MACE-MPA-0 (machine-learned potential) predicts that CoFePt₃Ni₃ (No. 115) has a volume per atom of 13.1 Å^3/atom.

DFT-LDA gives Mn₃GaN (No. 221) (magnetic ordering: ferromagnetic) a volume per atom of 10.1 Å^3/atom. Experimentally, Mn3GaN (Pm-3m) has a volume of 11.85 Å³/atom (diffraction).

DFT (PBE) predicts that Lu₂ScTiO₆ (No. 87) has a density ρ of 7.528 g/cm³, a mean distance to the closest neighbouring atom of 2.056 Å, a lattice parameter a of 5.492 Å, a lattice parameter c of 7.881 Å and a mean Lu-site bond distance (CN = 8) of 2.549 Å.

SevenNet-l3i5 (machine-learned potential) predicts that NaLiTa₂O₆ (No. 155) (remark: without LO-TO splitting) has a maximum zone-center phonon frequency (no LO-TO splitting) of 899 cm-1.